tetragonal Ca$_3$HfCrO$_7$ (space group I4mm)
functional: r2SCAN meta-GGA
magnetization M: 0.17 μB/atom

A15 triniobium germanide
functional: GGA-PBEsol
volume: 16.6 Å³ per atom
lab value: volume = 17.25 Å³/atom (diffraction)

rock-salt aluminium nitride, -2% uniaxial strain along [110]
functional: rSCAN
volume: 8.1 Å³ per atom
lab value: unstrained AlN (P63mc): volume = 10.43 Å³/atom (diffraction)

Pd2B (space group Pnnm), at 4 GPa
functional: GGA-PBEsol
DOS within ~0.2 eV of E$_F$: 0.267 states/eV per atom

rhombohedral La$_4$Zn$_3$ (space group R$\bar{3}$)
functional: HSE06 hybrid DFT
computed VBM–CBM gap: 0.00 eV

trigonal TlNiAlF$_6$ (space group P312), +3.6% biaxial strain in the (0001) plane, other dimensions held
functional: PBEsol+U
computed VBM–CBM gap: 4.48 eV

rhombohedral CaHgAl$_4$Ge$_2$ (space group R$\bar{3}$m)
functional: HSE06 hybrid DFT
computed VBM–CBM gap: 0.00 eV

BiVCl6 (space group R-3), +2% uniaxial strain along [0001]
functional: r2SCAN meta-GGA
remark: doubtful
E$_{strained}$ − E$_{unstrained}$: 28.11 meV atom⁻¹

Ga2Al5P4As3 (space group R3m), +1.5% biaxial strain in the (10-10) plane, other dimensions held
functional: HSE06 hybrid DFT
computed VBM–CBM gap: 1.87 eV

hexagonal MgZnPb (space group P6$_3$/mmc)
functional: GGA-PBEsol
remark: without LO-TO splitting
highest Γ-point phonon frequency: 249 1/cm

SrCa5Se6 (space group C2/m)
functional: GGA-PBEsol
orientationally averaged effective hole mass (harmonic average): 0.379 m₀

rhombohedral KTlI$_2$ (space group R$\bar{3}$m), at 2 GPa
functional: GGA-PBEsol
orientationally averaged effective hole mass (harmonic average): 0.740 m₀